Computed values

Ge3SiO8 (P2); GGA-PBE; lowest ω_opt(Γ) (< 0 if imaginary) 187.6 1/cm; orientationally averaged electronic relative permittivity ε_r,∞ 4.345; mean long-wavelength refractive index 2.084
Cu2NiAl (F-43m, cubic), at 10 gigapascals; GGA-PBEsol; mean atomic volume 11.1 Å³/atom
FeNbS2Se2 (P-6m2, hexagonal); rVV10 (remark: without LO-TO splitting); highest-frequency Γ mode without LO–TO splitting 379 1/cm
Sr2N (R-3m), +2.4% uniaxial strain along [0001]; LDA (VWN); average DOS within approximately ±0.2 eV of the Fermi level 0.311 states/eV per atom; avg. Fermi velocity v_F 4.786 10⁵ m/s
CrN (I4/mmm), +1% biaxial strain in the (001) plane; GGA-PBEsol; (001) out-of-plane strain -0.280 %
InCu7O4 (C2/m, monoclinic), (001)-plane biaxial strain: +1.5%; GGA-PBE; mean atomic volume 14.9 Å³/atom
CuAu-ordered Ga2PAs; GFN1-xTB (tight binding); incompressibility 63 GPa
MgCdZn2Te4 (Pm); PBE0; calculated energy gap 2.47 eV
Hf2Zr3VN6 (C2), -3% uniaxial strain along [010]; GGA-PBEsol; mean atomic volume 11.0 Å³/atom
Pb3ZrPtS7 (I4mm, tetragonal); r²SCAN (remark: doubtful); average DOS within approximately ±0.4 eV of the Fermi level 0.208 states/eV per atom
PbSn4Te5 (I4/mmm, tetragonal), uniaxial strain ε = +3% along [100]; PET-MAD-S 1.6 (machine-learned potential); E(ε) − E(0) 3.313 meV/atom; σ (uniaxial, tension positive) 1.083 GPa
InGaS2 (P-3m1); DFT-LDA; conduction-band effective mass 0.14 m0
GeMo3C3Sn (P3m1, trigonal); PET-OMat-S (machine-learned potential); Voigt–Reuss–Hill shear modulus 27.86 GPa; E_VRH 77.41 GPa; C11 200.3 GPa; C12 141.7 GPa; C13 50.79 GPa; C33 183.3 GPa
NbTiO4 (P4/mmm, tetragonal), uniaxial strain ε = +1.6% along [001]; MACE-MPA-0 (machine-learned potential); mean atomic volume 10.3 Å³/atom
PbSi3C (C2/m), at 2 GPa; r²SCAN+rVV10; average DOS within approximately ±0.2 eV of the Fermi level 0.185 states/eV per atom
PbCaTi2O6 (P4/mmm), at 8 GPa; GGA-PBEsol; calculated energy gap 2.00 eV
NaBiTi2O6 (P4mm, tetragonal); r²SCAN (remark: doubtful: it relaxed to a cell whose proportions differ from the given one's by over 8%); mean atomic volume 12.4 Å³/atom
ZnCd3O4 (P-43m, cubic), ε_biax = +1% in the (111) plane, all other strains zero; GGA-PBE; mean nearest-neighbor separation 2.107 Å; shortest bond length from Zn to its first coordination sphere 2.026 Å; distance from Zn to its farthest first-shell neighbor 2.029 Å
Sr2TiSnO6 (P4/mmm, tetragonal); GGA-PBE; lattice parameter a 4.033 Å; unit-cell parameter c 8.022 Å; D_calc 5.572 g/cm³; mean nearest-neighbor separation 2.143 Å
La2PbSnS6 (P21/c, monoclinic); PET-OMat-S (machine-learned potential); incompressibility 52 GPa
RuCo (R-3m, rhombohedral); r²SCAN (remark: not the ground state; doubtful: it includes the strain energy of another functional's geometry); ΔE_f 0.26 eV/atom
BaSrTi2O6 (P4/mmm, tetragonal), (100)-plane biaxial strain: -1.2%; GGA-PBE; calculated minimum direct energy gap 1.985 eV; vs experiment: BaSrTi2O6 (alloy, Pm-3m): smallest direct gap 3.96 eV (film, optical transmittance)
In3GaAl2P6 (P3m1); PET-OMat-S+D3(BJ) (machine-learned potential) (remark: without LO-TO splitting); highest-frequency Γ mode without LO–TO splitting 451 1/cm
Hf2ZrNbO8 (Amm2, orthorhombic), shear strain of +4.5% between the [001] and [010] directions; GGA-PBEsol; E(ε) − E(0) 1.894 meV/atom; shear stress component 1.292 GPa